DFT results

crystal  space group  case  method  remark  result  measured
Ag4SO5  I4/m  -  GGA-PBEsol  -  DOS near EF (about ±0.2 eV) 0.488 states/eV per atom  -
HfTaSnTe6  P3m1  -  HSE06+D3(BJ)  -  DOS near EF (about ±0.2 eV) 0.287 states/eV per atom  -
UPSe  P4/nmm  -  GGA-PBEsol  -  DOS near EF (about ±0.2 eV) 1.942 states/eV per atom; degree of spin polarisation around EF 79.17 %; largest local magnetic moment (spin contribution) 1.915 μ_B  ordered moment 1.35 μB (for U, 4 K, neutron powder diffraction)
Hf-Pd-In compound HfPd2In  P4/mmm  -0.75% axial strain in the [100] direction  HSEsol  -  DOS near EF (about ±0.2 eV) 0.339 states/eV per atom; Fermi-surface average of vF 5.458 10⁵ m/s; E_strain 0.171 meV per atom; stress along the uniaxial loading direction (positive for tension) -0.614 GPa  -
α-NbPd3  -  (001)-plane biaxial strain: +2.4%, cell clamped out of plane  DFT-LDA  -  DOS near EF (about ±0.2 eV) 0.490 states/eV per atom; Fermi-surface average of vF 4.417 10⁵ m/s; E_strain 26.06 meV per atom; average in-plane stress (tensile positive) 11.44 GPa  -
cesium tantalum bromide (Cs2TaBr6)  Fm-3m  -  DFT-LDA  -  DOS near EF (about ±0.2 eV) 1.092 states/eV per atom  -
iron cobalt silicide (FeCoSi)  P6_3/mmc  at the lattice parameters of FeCoGa  WC  -  DOS near EF (about ±0.2 eV) 1.097 states/eV per atom; degree of spin polarisation around EF -46.61 %; largest local magnetic moment (spin contribution) 2.050 μ_B  -
iron vanadium sulfide (FeV2S6)  C2/m  -  optB88-vdW  doubtful  DOS near EF (about ±0.2 eV) 0.405 states/eV per atom  -
Ru-Cu-Ag compound Ru4Cu3Ag2  Imm2  -  mBEEF  -  DOS near EF (about ±0.2 eV) 0.880 states/eV per atom  -
indium hafnium titanium nitride (InHfTi2N4)  P2/m  strained +4.5% in shear between [001] and [010]  r2SCAN meta-GGA  -  DOS near EF (about ±0.2 eV) 0.469 states/eV per atom; E_strain 10.21 meV per atom; τ 6.618 GPa  -
Mg-Pd-Sn compound Mg3Pd4Sn2  P-3m1  -  revTPSS  -  DOS near EF (about ±0.2 eV) 0.302 states/eV per atom  -
scandium zirconium nitride (Sc4ZrN5)  I4/m  -1% isotropic strain within the (100) plane  HSE06 hybrid DFT  -  DOS near EF (about ±0.2 eV) 0.121 states/eV per atom; E_strain 3.811 meV per atom; average in-plane stress (tensile positive) -5.473 GPa  -
cobalt hafnium silicide (Co2Hf3Si4)  C2/m  -  OFR2  -  DOS near EF (about ±0.2 eV) 0.566 states/eV per atom  -
copper titanium telluride (CuTi2Te4)  C2/m  -  vdW-DF-C09  -  DOS near EF (about ±0.2 eV) 0.787 states/eV per atom  -
gold aluminum selenide (AuAlSe2)  R3m  -  PBEsol+D3(BJ)  -  DOS near EF (about ±0.2 eV) 0.177 states/eV per atom; Fermi-surface average of vF 3.598 10⁵ m/s  -
lithium iron phosphide (Li4FeP2)  Immm  -  r2SCAN meta-GGA  -  DOS near EF (about ±0.2 eV) 0.531 states/eV per atom; degree of spin polarisation around EF -49.82 %; largest local magnetic moment (spin contribution) 3.162 μ_B; orbital moment of the most magnetic element 0.061 μ_B  -
vanadium monocarbide  P6_3/mmc  relaxed from the NiAs structure type  r2SCAN meta-GGA  -  DOS near EF (about ±0.2 eV) 0.667 states/eV per atom; Fermi-surface average of vF 2.899 10⁵ m/s  -
tantalum osmium silver oxide (TaOsAgO6)  P312  (0001)-plane biaxial strain: +2%, cell clamped out of plane  OFR2  -  DOS near EF (about ±0.2 eV) 0.357 states/eV per atom; degree of spin polarisation around EF 64.88 %; largest local magnetic moment (spin contribution) 1.360 μ_B  -
Pd-Ni-In compound Pd2Ni3In2  C2/m  -  GGA-PBEsol  -  DOS near EF (about ±0.2 eV) 0.691 states/eV per atom; VRH shear modulus G 41.96 GPa; Young's modulus (Voigt–Reuss–Hill average) 116.1 GPa; Voigt-Reuss-Hill Poisson ratio ν_VRH 0.383; polycrystalline longitudinal elastic wave velocity vl 4.623 km/s; S-wave velocity of the polycrystalline material 2.011 km/s  -
LaB4C4  P-6m2  -  PBEsol+D3(BJ)  -  DOS near EF (about ±0.2 eV) 0.405 states/eV per atom  -
Mn-Co-Pd-Ni compound MnCoPd2Ni2  P2/m  -  PBEsol+SOC  -  DOS near EF (about ±0.2 eV) 1.133 states/eV per atom; largest local magnetic moment (spin contribution) 3.230 μ_B; maximum magnitude of the site-projected orbital moment 0.074 μ_B  -
Ta-Hg compound Ta3Hg  Pm-3n  -  r2SCAN meta-GGA  doubtful  DOS near EF (about ±0.2 eV) 1.546 states/eV per atom  -
Ni-Ag-Cu-Al compound Ni4AgCuAl2  R-3m  -  r2SCAN meta-GGA  -  DOS near EF (about ±0.2 eV) 0.547 states/eV per atom  -
ruthenium copper oxide (RuCuO3)  R-3  at the lattice parameters of FeCuO3  rVV10+U  doubtful: a missing or small moment may come from starting with too little spin, or none  DOS near EF (about ±0.2 eV) 0.619 states/eV per atom  -
Sr-Pt-Cu-Ga compound SrPtCuGa2  P4/nmm  +0.5% isotropic strain within the (001) plane  r²SCAN+D3(BJ)-ATM  doubtful  DOS near EF (about ±0.2 eV) 0.465 states/eV per atom  -
Co-Cu compound Co4Cu3  I4/mmm  at the lattice parameters of Co4Pt3  GGA-PBEsol  -  DOS near EF (about ±0.2 eV) 0.877 states/eV per atom; degree of spin polarisation around EF -60.16 %; VRH shear modulus G 48.87 GPa; Young's modulus (Voigt–Reuss–Hill average) 122.4 GPa; elastic modulus C11 150.3 GPa; elastic modulus C12 27.44 GPa  -
L10 AuCu  P4/mmm  -0.8% axial strain in the [110] direction  TPSS  -  DOS near EF (about ±0.2 eV) 0.297 states/eV per atom; E_strain 0.289 meV per atom; stress along the uniaxial loading direction (positive for tension) -0.647 GPa  -
titanium nickel silicide (TiNi2Si6)  P-3m1  -  GGA-PBEsol  -  DOS near EF (about ±0.2 eV) 0.402 states/eV per atom  -
zirconium nitride (Zr3N)  P6_322  -  GGA-PBEsol  doubtful: the average over energy may be far from the value at the Fermi level itself, and can even change the other way  DOS near EF (about ±0.2 eV) 0.692 states/eV per atom  -
lanthanum platinum palladium phosphide (La2Pt2Pd2P3)  I-4m2  -  optB88-vdW  -  DOS near EF (about ±0.2 eV) 0.244 states/eV per atom  -
Mn-Ni compound MnNi4  I4/m  -  BEEF-vdW  -  DOS near EF (about ±0.2 eV) 1.095 states/eV per atom; degree of spin polarisation around EF -56.38 %; largest local magnetic moment (spin contribution) 3.229 μ_B  Ni0.8Mn0.2 (alloy): ordered moment 0.98 μB (for Mn, 96 K, in 20 kOe field, neutron diffuse scattering)
Mo-Ag-Ni-Al compound Mo2Ag2NiAl3  P4mm  -  r2SCAN meta-GGA  -  DOS near EF (about ±0.2 eV) 0.436 states/eV per atom; degree of spin polarisation around EF -0.39 %; VRH shear modulus G 65.91 GPa; Young's modulus (Voigt–Reuss–Hill average) 172.8 GPa; elastic modulus C11 217.4 GPa; elastic modulus C12 163.6 GPa  -